DFT results

formula	space group	case	functional	remark	result	experiment
AuHgPbAs2	Cm, monoclinic	constrained to the AuHgPbP2 lattice	PBEsol	-	electronic density of states near the Fermi level (within about 0.2 eV) 0.341 states/eV per atom	-
LaOs3Si2	P6/mmm, hexagonal	-	PBEsol	doubtful	electronic density of states near the Fermi level (within about 0.2 eV) 0.887 states/eV per atom	-
AgMnO2	R-3m, rhombohedral	-	PET-OMat-S (machine-learned potential)	doubtful: it relaxed to a cell whose proportions differ from the given one's by over 8%	mean atomic volume 13.0 A^3/atom	-
In6AlBN2P6	Imm2	+1.5% uniaxial strain along [010]	PBE	-	unit-cell parameter a 7.725 Å; b lattice parameter 7.926 Å; cell parameter along the c axis 10.97 Å; crystallographic density Dx 4.650 g/cm³; ⟨dNN⟩ 2.184 Å; smallest first-neighbour distance of nitrogen 2.204 Å	-
AlB3As4	P-43m, cubic	biaxially strained by -1.5% in the (001) plane	rSCAN	-	electron band mass 0.31 m0	-
Sr3HfTi2O9	Cmmm, orthorhombic	-	r2SCAN	-	unit-cell parameter a 5.617 Å; b lattice parameter 16.86 Å; cell parameter along the c axis 3.997 Å; crystallographic density Dx 5.976 g/cm³; ⟨dNN⟩ 2.113 Å	-
ordered Mo0.25W0.75S2	Imm2, orthorhombic	(010) plane strained biaxially by -3%, remaining dimensions unchanged	r²SCAN+rVV10	doubtful	electron band mass 0.48 m0	-
ordered Sn0.5Ge0.3Si0.2	Cm, monoclinic	biaxially strained by +1% in the (001) plane	PET-OMat-S (machine-learned potential)	-	mean atomic volume 29.5 A^3/atom	-
Fe2CoNiB2	Pma2	+1.5% biaxial strain in the (001) plane, other dimensions held	PBEsol	-	⟨dNN⟩ 2.126 Å; smallest first-neighbour distance of nickel 2.142 Å; longest Ni bond length in the first coordination shell 2.702 Å	-
ordered InTe0.25Se0.5S0.25	P3m1, trigonal	-	PBE+D3(BJ)	-	VRH shear modulus G 14.08 GPa; modulus of elasticity (Hill average) 35.88 GPa; elastic stiffness coefficient c11 60.19 GPa; elastic stiffness coefficient c12 19.46 GPa; elastic stiffness coefficient c13 12.99 GPa	-
CdCrMnO4	C2/c, monoclinic	[100]–[010] shear strain: +3.6%	PBEsol	-	⟨dNN⟩ 1.963 Å; smallest first-neighbour distance of oxygen 1.889 Å; longest O bond length in the first coordination shell 2.239 Å	-
NbCoSn half-Heusler	-	biaxially strained by -1.5% in the (001) plane	PET-OMat-S+D3(BJ) (machine-learned potential)	-	strain energy per atom 8.380 meV/atom; average in-plane normal stress (+ tensile, − compressive) -5.333 GPa	-
bixbyite Gd2O3	-	-	HSEsol	-	net spin moment 2.80 Bohr magnetons per atom	-
PbRe2O6	R-3m, rhombohedral	uniaxial strain ε = +1.2% along [0001]	PBE	-	unit-cell parameter a 10.61 Å; cell parameter along the c axis 11.44 Å; crystallographic density Dx 9.044 g/cm³; ⟨dNN⟩ 2.004 Å; smallest first-neighbour distance of rhenium 1.890 Å; longest Re bond length in the first coordination shell 2.073 Å	unstrained PbRe2O6 (rhombohedral phase I, R-3m): a = 10.37, c = 11.118 Å (300 K, hexagonal setting, powder XRD)
MnFe2	C2/m, monoclinic	biaxially strained by +0.75% in the (001) plane	PBEsol	-	net spin moment 0.00 Bohr magnetons per atom	-
W2MoSi6	C222, orthorhombic	biaxially strained by -2% in the (001) plane	PBEsol	without LO-TO splitting	ω_max(Γ) 442 cm-1	-
Bi2FeScO6	R3, rhombohedral	-	LDA+U	-	net spin moment 0.50 Bohr magnetons per atom	-
ordered Cd0.5Zn0.5S0.5Se0.5	P3m1, trigonal	biaxially strained by -1% in the (0001) plane	Stillinger-Weber (force field)	-	strain energy per atom 2.019 meV/atom; average in-plane normal stress (+ tensile, − compressive) -1.363 GPa	-
Sc3LaO6	R3, rhombohedral	constrained to the Sc3InO6 lattice	HSE06	-	computed lowest direct band-gap energy E_dir 6.110 eV	-
ordered InP0.25As0.25Sb0.5	P3m1, trigonal	-	PET-MAD-S 1.6 (machine-learned potential)	-	B0 50 GPa	-
Se3Cl2	P21/c, monoclinic	uniaxial strain ε = +1.2% along [100]	SCAN	doubtful	harmonic mean of the directional hole effective masses 1.476 m0	-
CdI2-type ZrTe2	-	-	SevenNet-0 (machine-learned potential)	doubtful: it includes the strain energy of another functional's geometry	ΔEf -0.90 eV atom⁻¹	formation enthalpy -294.1 kJ/mol, or -1.016 eV/atom (powder, 298.15 K, fluorine combustion calorimetry)
NaYPb2O6	P4/mmm, tetragonal	pressure: 4 GPa	optB88-vdW	doubtful	electronic density of states near the Fermi level (within about 0.2 eV) 0.057 states/eV per atom	-
In7N2P3As2	Cm, monoclinic	-	PBEsol	-	mean atomic volume 22.6 A^3/atom	-
TiSSe	-	sheet, +1.2% uniaxial strain in its plane, at right angles to a shortest lattice vector	r2SCAN	-	electronic density of states near the Fermi level (within about 0.2 eV) 0.177 states/eV per atom; strain energy per atom 0.989 meV/atom; σ2D (uniaxial, tensile positive) 0.873 N/m	-
AgCuSn	P3m1, trigonal	-	MACE-MPA-0 (machine-learned potential)	-	lowest Γ-point phonon frequency excluding acoustic modes (imaginary reported as negative) 55.94 cm-1	-
t-ZrO2	-	pressure: 7.5 GPa	PET-OMat-S+D3(BJ) (machine-learned potential)	without LO-TO splitting	ω_max(Γ) 670 cm-1	ZrO2 (tetragonal, P42/nmc) at ambient pressure: highest zone-centre phonon 648 cm⁻¹ (powder, Raman spectroscopy)
Sc2FeAl3	R-3m, rhombohedral	-	r²SCAN+rVV10	doubtful	ΔEf -0.47 eV atom⁻¹	-
HfFe5Sn2Ge2	Cm, monoclinic	-	PBE	-	mean atomic volume 16.3 A^3/atom	-
CsAlO2	Fd-3m, cubic	-	PBEsol	-	electron band mass 0.34 m0	-
In2GaAsSb2	Imm2, orthorhombic	-	PBEsol+D3(BJ)	doubtful: it includes the strain energy of another functional's geometry	ΔEf -0.04 eV atom⁻¹	-
ordered In0.5Al0.5P0.75Sb0.25	Cmm2, orthorhombic	-	PBEsol	-	crystallographic density Dx 4.170 g/cm³; ⟨dNN⟩ 2.470 Å; unit-cell parameter a 8.204 Å; b lattice parameter 8.292 Å; cell parameter along the c axis 5.834 Å; mean distance between the aluminum site and the 4 closest atoms 2.459 Å	-